First-principles data

V$_4$SnB$_2$Se (space group P$\bar{6}$m2); r²SCAN; resistivity from phonons at 300 K (in the basal plane) 27.07 μΩ cm; resistivity from phonons at 300 K (along c) 60.94 μΩ cm; electron-phonon coupling constant λ 0.312; electrons' mean free path at 300 K 5.400 nm
Tl₂LaRbBr₆ (space group R3, No. 146); MACE-MPA-0 (machine-learned potential); lowest optical phonon at the zone centre (negative if imaginary) 26.86 cm⁻¹
ordered RbBr$_{0.75}$I$_{0.25}$ (space group Cmmm); PET-MAD-S 1.6 (machine-learned potential); lowest optical phonon at the zone centre (negative if imaginary) 29.73 cm⁻¹
Hg2Zn4S3Se3 (space group P3m1), -1% uniaxial strain along [0001]; Stillinger-Weber (force field); lowest optical phonon at the zone centre (negative if imaginary) 32.08 cm⁻¹
Al2TeSe4 (space group I4/m); LDA; energy of formation -0.61 eV per atom
hexagonal boron nitride, shear strain of +3% between the [1$\bar{1}$00] and [0001] directions; DD-r²SCANH; calculated smallest direct gap 7.216 eV [experiment: BN (hexagonal (layered), P63/mmc): smallest direct gap = 6.42 eV (film, 300 K, photocurrent excitation spectroscopy)]
SrRh$_2$B$_2$N (space group I4/mmm); HSE06; energy of formation -0.86 eV per atom
C$_3$BrN (space group P2$_1$/m); LDA (remark: doubtful: it relaxed to a cell whose proportions differ from the given one's by over 8%); lowest optical phonon at the zone centre (negative if imaginary) 44.77 cm⁻¹
W$_3$Co (space group Pm$\bar{3}$n); LDA; density of states within about 0.4 eV of the Fermi level 1.241 states/eV per atom; spin polarisation near the Fermi level -1.16 %; largest spin moment on one atom 0.108 μB
IrCsS₂ (space group R3̄m, No. 166); PBEsol; energy of formation -0.75 eV per atom
TaIrSn (space group F$\bar{4}$3m); PET-OMat-S (machine-learned potential); lowest optical phonon at the zone centre (negative if imaginary) 155.3 cm⁻¹
B$_3$GaP$_4$ (space group P3m1); r²SCAN; density 3.452 g/cm³; mean distance to the nearest neighbour 2.018 Å; lattice constant a 3.337 Å; lattice constant c 11.28 Å; mean distance from the B site to its 4 nearest neighbours 2.019 Å
Zr2FeRh (space group P4/mmm); MACE-MPA-0 (machine-learned potential); elastic constant C44 32.87 GPa; Poisson's ratio (Hill average) 0.362; longitudinal speed of sound in a polycrystal 4.858 km/s; transverse speed of sound in a polycrystal 2.262 km/s; elastic Debye temperature 295.4 K
Ni$_2$CuGa$_4$ (space group I4/mmm); r²SCAN; density 8.041 g/cm³; mean distance to the nearest neighbour 2.489 Å; lattice constant a 5.769 Å; lattice constant c 5.706 Å; mean distance from the Ga site to its 12 nearest neighbours 2.682 Å
CaNbNO$_2$ (space group I4cm); SCAN (remark: doubtful); hole mass (harmonic mean over directions) 0.495 m_e
CuIn (space group P6$_3$/mmc), ε_[1$\bar{1}$00] = -1.5%, uniaxial; LDA; lowest optical phonon at the zone centre (negative if imaginary) 111.3 cm⁻¹
Ag3Pd (space group I4/mmm), on the lattice of Ag3Cu; HSE06; density of states within about 0.2 eV of the Fermi level 0.227 states/eV per atom; mean Fermi velocity 12.77 10⁵ m/s
NaLaTe$_2$ (space group R$\bar{3}$m); PET-OMat-S+D3(BJ) (machine-learned potential); shear modulus (Hill average) 17.55 GPa; Young's modulus (Hill average) 44.50 GPa; elastic constant C11 63.11 GPa; elastic constant C12 18.92 GPa; elastic constant C13 22.48 GPa; elastic constant C33 39.64 GPa
ZrCo$_2$Sb$_2$ (space group I4/mmm); PBEsol (remark: without LO-TO splitting); top optical phonon 289 cm⁻¹
Co2NiSi3P6 (space group C2), at 4 GPa; MACE-MPA-0 (machine-learned potential); lowest optical phonon at the zone centre (negative if imaginary) -29.98 cm⁻¹
NbNiAl (space group F$\bar{4}$3m); MACE-MPA-0 (machine-learned potential); energy of formation -0.30 eV per atom
RuPd2NiGe2 (space group P-4m2); SevenNet-l3i5 (machine-learned potential) (remark: without LO-TO splitting); top optical phonon 252 cm⁻¹
beta-As2Te3 (space group R-3m), -0.8% biaxial strain in the (0001) plane; r²SCAN+D3(BJ); lowest optical phonon at the zone centre (negative if imaginary) 30.98 cm⁻¹
CaMg2Ag2 (space group I4/mmm); PBEsol; energy of formation -0.21 eV per atom